* Zn2InNO2 (Cmc21): r²SCAN calculated density 6.188 g/cm³, average nearest-neighbor distance ⟨dNN⟩ 2.000 Å, lattice constant a 10.12 Å, b lattice parameter 5.765 Å, c-axis lattice parameter 5.367 Å, average distance from the In site to its 4 nearest neighbors 2.122 Å
* CuLi2KO2 (#139): r²SCAN calculated density 3.211 g/cm³, average nearest-neighbor distance ⟨dNN⟩ 2.064 Å, lattice constant a 4.015 Å, c-axis lattice parameter 9.530 Å, average distance from the Li site to its 4 nearest neighbors 2.094 Å
* Er2ScInO (P4/mmm): GGA-PBEsol (remark: doubtful) calculated density 8.627 g/cm³, lattice constant a 4.701 Å, c-axis lattice parameter 4.445 Å, average distance from the Er site to its 2 nearest neighbors 2.350 Å
* Ca2Zn3S5 (R3m): r²SCAN calculated density 3.076 g/cm³, average nearest-neighbor distance ⟨dNN⟩ 2.423 Å, lattice constant a 3.997 Å, c-axis lattice parameter 51.11 Å, average distance from the Ca site to its 4 nearest neighbors 2.644 Å
* potassium azide (#166): HSE06 calculated density 1.612 g/cm³, average nearest-neighbor distance ⟨dNN⟩ 1.600 Å, lattice constant a 4.222 Å, c-axis lattice parameter 16.24 Å, average distance from the K site to its 6 nearest neighbors 2.879 Å; vs lab value: KN3 (I4/mcm): density 2.04 g/cm³ (293 K)
* W4AlC (I422): r²SCAN calculated density 15.93 g/cm³, average nearest-neighbor distance ⟨dNN⟩ 2.447 Å, mean interatomic distance between aluminum and its 10 nearest neighbouring atoms 2.462 Å, mean interatomic distance between carbon and its 10 nearest neighbouring atoms 2.462 Å
* GaB3N4 (#8): r²SCAN calculated density 4.532 g/cm³, average nearest-neighbor distance ⟨dNN⟩ 1.601 Å, lattice constant a 10.07 Å, b lattice parameter 2.691 Å, c-axis lattice parameter 4.785 Å, conventional unit cell angle β 116.6 °
* Ni2Mo (#63): r²SCAN calculated density 9.829 g/cm³, average nearest-neighbor distance ⟨dNN⟩ 2.517 Å, lattice constant a 7.680 Å, b lattice parameter 4.484 Å, c-axis lattice parameter 4.186 Å, average distance from the Ni site to its 12 nearest neighbors 2.564 Å
* ZnBeTeSe (#9): HSE06 calculated density 5.178 g/cm³, average nearest-neighbor distance ⟨dNN⟩ 2.359 Å, lattice constant a 8.030 Å, b lattice parameter 8.030 Å, c-axis lattice parameter 6.836 Å, conventional unit cell angle β 125.2 °
* barium hexafluorotitanate (#225): r²SCAN calculated density 2.785 g/cm³, average nearest-neighbor distance ⟨dNN⟩ 1.963 Å, lattice constant a 8.936 Å, average distance from the Ti site to its 6 nearest neighbors 1.872 Å
* Ge2C3 (I-4m2): r²SCAN calculated density 5.670 g/cm³, average nearest-neighbor distance ⟨dNN⟩ 1.889 Å, lattice constant a 3.089 Å, c-axis lattice parameter 22.25 Å, average distance from the Ge site to its 4 nearest neighbors 1.940 Å
* Ru3CuAl2 (P3m1): r²SCAN calculated density 8.477 g/cm³, average nearest-neighbor distance ⟨dNN⟩ 2.570 Å, lattice constant a 2.749 Å, c-axis lattice parameter 12.59 Å, average distance from the Ru site to its 12 nearest neighbors 2.670 Å
* HfNa2Cl2Br4 (#12): r²SCAN calculated density 3.724 g/cm³, average nearest-neighbor distance ⟨dNN⟩ 2.593 Å, b lattice parameter 7.518 Å, c-axis lattice parameter 6.964 Å, conventional unit cell angle β 120.5 °, average distance from the Na site to its 5 nearest neighbors 2.966 Å
* AlCoNiTi (#216): r²SCAN (remark: doubtful: a missing or small moment may come from starting with too little spin, or none) calculated density 6.512 g/cm³, average nearest-neighbor distance ⟨dNN⟩ 2.517 Å, lattice constant a 5.812 Å
* BiNbLu2O8 (#5): r²SCAN calculated density 8.787 g/cm³, average nearest-neighbor distance ⟨dNN⟩ 2.006 Å, lattice constant a 7.203 Å, b lattice parameter 10.91 Å, c-axis lattice parameter 5.151 Å, conventional unit cell angle β 133.3 °
* SrIn2Cl2Br2 (#12): rVV10 calculated density 3.901 g/cm³, average nearest-neighbor distance ⟨dNN⟩ 2.992 Å, lattice constant a 16.43 Å, b lattice parameter 4.333 Å, c-axis lattice parameter 7.204 Å, conventional unit cell angle β 114.5 °
* GaAuScLi (#216): r²SCAN calculated density 8.149 g/cm³, average nearest-neighbor distance ⟨dNN⟩ 2.763 Å, lattice constant a 6.380 Å, average distance from the Ga site to its 8 nearest neighbors 2.763 Å
* AgCuV3 (#63): r²SCAN calculated density 7.853 g/cm³, average nearest-neighbor distance ⟨dNN⟩ 2.571 Å, lattice constant a 4.296 Å, b lattice parameter 14.72 Å, c-axis lattice parameter 4.336 Å, mean interatomic distance between silver and its 13 nearest neighbouring atoms 2.803 Å
* In5N2P2As (#44): r²SCAN calculated density 5.697 g/cm³, average nearest-neighbor distance ⟨dNN⟩ 2.385 Å, lattice constant a 3.997 Å, b lattice parameter 3.999 Å, c-axis lattice parameter 26.96 Å, average distance from the In site to its first coordination shell 2.404 Å
* Mg3BeS4 (#121): HSE06 calculated density 2.148 g/cm³, average nearest-neighbor distance ⟨dNN⟩ 2.256 Å, lattice constant a 5.479 Å, c-axis lattice parameter 10.83 Å, average distance from the Mg site to its 4 nearest neighbors 2.445 Å
* CuScLaSi2 (#119): r²SCAN calculated density 5.058 g/cm³, average nearest-neighbor distance ⟨dNN⟩ 2.674 Å, lattice constant a 4.261 Å, c-axis lattice parameter 10.98 Å, average distance from the Cu site to its 4 nearest neighbors 2.620 Å
* Al3Cu (#13): r²SCAN calculated density 4.084 g/cm³, average nearest-neighbor distance ⟨dNN⟩ 2.699 Å, lattice constant a 4.762 Å, b lattice parameter 5.538 Å, c-axis lattice parameter 4.745 Å, conventional unit cell angle β 110.1 °
* AgYNa2Br6 (#146): GGA-PBEsol calculated density 3.895 g/cm³, average nearest-neighbor distance ⟨dNN⟩ 2.815 Å, lattice constant a 7.082 Å, c-axis lattice parameter 21.26 Å, average distance between each Br atom and its closest neighbour 2.785 Å
* AlLi2BaS4 (#23): r²SCAN calculated density 2.827 g/cm³, average nearest-neighbor distance ⟨dNN⟩ 2.431 Å, lattice constant a 6.683 Å, b lattice parameter 6.684 Å, c-axis lattice parameter 8.058 Å, average distance from the Li site to its 4 nearest neighbors 2.527 Å
* SnGa4Sb2Te (#121): r²SCAN calculated density 5.429 g/cm³, average nearest-neighbor distance ⟨dNN⟩ 2.645 Å, lattice constant a 6.162 Å, c-axis lattice parameter 12.39 Å, average distance from the Te site to its 4 nearest neighbors 2.752 Å
* Pt4VHf3 (#107): r²SCAN calculated density 16.15 g/cm³, average nearest-neighbor distance ⟨dNN⟩ 2.685 Å, lattice constant a 4.869 Å, c-axis lattice parameter 11.85 Å, mean interatomic distance between hafnium and its 10 nearest neighbouring atoms 2.913 Å, mean interatomic distance between vanadium and its 10 nearest neighbouring atoms 2.882 Å
* AlGa2As3 (#36): r²SCAN calculated density 4.748 g/cm³, average nearest-neighbor distance ⟨dNN⟩ 2.453 Å, lattice constant a 11.99 Å, b lattice parameter 6.923 Å, c-axis lattice parameter 6.590 Å, average distance from the As site to its 4 nearest neighbors 2.456 Å
* ZnYCsSe3 (#63): r²SCAN calculated density 4.749 g/cm³, average nearest-neighbor distance ⟨dNN⟩ 2.731 Å, lattice constant a 4.156 Å, b lattice parameter 16.07 Å, c-axis lattice parameter 10.98 Å, average distance from the Zn site to its 4 nearest neighbors 2.494 Å; vs lab value: density 4.864 g/cm³ (orthorhombic, single crystal, 153 K, X-ray density), a = 4.141, b = 15.815, c = 10.928 Å (153 K, diffraction, on the paper's own axes)
* TiZrZn2O6 (#146): HSE06 calculated density 5.569 g/cm³, average nearest-neighbor distance ⟨dNN⟩ 1.957 Å, lattice constant a 5.191 Å, c-axis lattice parameter 14.02 Å, average distance from the Zr site to its 6 nearest neighbors 2.102 Å
* tantalum phosphide (#63): r²SCAN calculated density 11.43 g/cm³, average nearest-neighbor distance ⟨dNN⟩ 2.506 Å, lattice constant a 3.187 Å, b lattice parameter 8.912 Å, c-axis lattice parameter 4.334 Å, average distance from the Ta site to its 7 nearest neighbors 2.616 Å; vs lab value: TaP (I41md): density 11.143 g/cm³ (X-ray)
* AuK4HCl2 (#10): HSE06 calculated density 2.722 g/cm³, average nearest-neighbor distance ⟨dNN⟩ 3.150 Å, lattice constant a 7.825 Å, b lattice parameter 4.481 Å, c-axis lattice parameter 7.835 Å, conventional unit cell angle β 109.2 °
* Ga2O3 (Pnma): r²SCAN (remark: doubtful: the cells may differ in a second way, such as a distortion that only some of them made, so their differences needn't come from the stated change) calculated density 5.374 g/cm³, c-axis lattice parameter 14.31 Å; vs lab value: Ga2O3 (α (corundum), R-3c): density 6.4762 g/cm³ (297 K, X-ray density)